Computed values

| formula | symmetry | system | lab value | theory | remark | highest zone-center phonon [cm⁻¹] |
|---|---|---|---|---|---|---|
| Sn2Bi2Te5 | #164 | - | - | DFT (LDA) | without LO-TO splitting | 141 |
| ordered ZnS0.25Se0.25Te0.5 | #111 | - | - | PET-MAD-S 1.6 (machine-learned potential) | without LO-TO splitting | 266 |
| Sc4AlGa3 | Cm | - | - | DFT-PBEsol | without LO-TO splitting | 338 |
| Al4N3P | Cm | - | - | DFT (LDA) | without LO-TO splitting | 658 |
| chalcopyrite ZnSnAs2 | I-42d | -0.5% biaxial strain in the (001) plane | - | DFT-PBEsol | without LO-TO splitting | 241 |
| ordered AlP0.5As0.375Sb0.125 | #156 | uniaxially strained by -2.25% along [11-20] | - | DFT (r2SCAN) | without LO-TO splitting | 470 |
| Mg3Cd2Se5 | I-4m2 | - | - | DFT (r2SCAN) | without LO-TO splitting | 322 |
| Mg3HgSe4 | R-3m | - | - | DFT-PBEsol | without LO-TO splitting | 312 |
| PtNi2Al3 | #123 | - | - | DFT (r2SCAN) | without LO-TO splitting | 368 |
| Rb2Ga2SiGe | P-6m2 | +1% biaxial strain in the (0001) plane | - | DFT (LDA) | without LO-TO splitting | 352 |
| Hf2NbRh6Zn3 | Immm | -2.25% uniaxial strain along [010], other dimensions held | - | MACE-MPA-0 (machine-learned potential) | without LO-TO splitting | 218 |
| Hf4PtPd | #123 | uniaxially strained by -1.2% along [001] | - | PET-OMAD-S (machine-learned potential) | without LO-TO splitting | 169 |
| MnAl | #221 | - | - | MACE-MPA-0 (machine-learned potential) | without LO-TO splitting | 265 |
| Ca3GeO | #74 | +2.25% equibiaxial strain in (001), other strain components zero | - | MACE-MPA-0+D3(BJ) (machine-learned potential) | without LO-TO splitting | 339 |
| BaSrCdAs2 | #36 | -1% (001) biaxial strain | - | DFT-PBEsol | without LO-TO splitting | 183 |
| Sb4Se3 | R-3m | +1% uniaxial strain along [1-100] | - | optPBE-vdW | without LO-TO splitting | 185 |
| Mg3Au4Zn | P4/mmm | - | - | PET-MAD-S 1.6 (machine-learned potential) | without LO-TO splitting | 273 |
| In2GaAsSb2 | #115 | - | - | DFT (r2SCAN) | without LO-TO splitting | 219 |
| MgCdSTe | R3m | - | - | DFT (r2SCAN) | without LO-TO splitting | 269 |
| Cd3Pb2STe4 | #160 | fixed Cd3Hg2STe4 cell | - | PET-OMAD-S (machine-learned potential) | without LO-TO splitting | 209 |
| Ba2CoGa | #160 | - | - | rev-vdW-DF2 | doubtful: the differences between the cells may be largely numerical noise or rounding; without LO-TO splitting | 185 |
| FeAgO4 | #82 | fixed RuAgO4 cell | - | DFT-PBEsol | without LO-TO splitting | 834 |
| KSbTe2 | #160 | - | - | PET-MAD-S 1.6 (machine-learned potential) | without LO-TO splitting | 149 |
| NbW4Mo | #12 | ε = +3% along [010], all other strain components zero | - | DFT-PBEsol | without LO-TO splitting | 260 |
| AgRhS2 | #166 | - | - | DFT-PBEsol | without LO-TO splitting | 404 |
| CsKPbF6 | #156 | -2% (0001) biaxial strain | - | DFT-PBEsol | without LO-TO splitting | 493 |
| Ba2Sr2As2O | #139 | - | - | DFT-PBEsol | without LO-TO splitting | 317 |
| HfMo3S5Te3 | P3m1 | - | - | r2SCAN+D3(BJ) | without LO-TO splitting | 438 |
| SrMoO4 | #141 | - | SrMoO4 (I41/a): highest zone-centre phonon 888 cm⁻¹ (spontaneous Raman) | DFT-PBEsol | without LO-TO splitting | 921 |
| TiGe | #198 | fixed CrGe cell | - | DFT-PBEsol | without LO-TO splitting | 412 |
| CdRhF6 | R-3 | on the lattice of HgRhF6 | - | PET-OMat-S (machine-learned potential) | without LO-TO splitting | 565 |
| B8 AlAs | - | ε = +2% along [0001], all other strain components zero | unstrained AlAs (zinc blende, F-43m): highest zone-centre phonon 363 cm⁻¹ (Raman) | DFT (LDA) | without LO-TO splitting | 360 |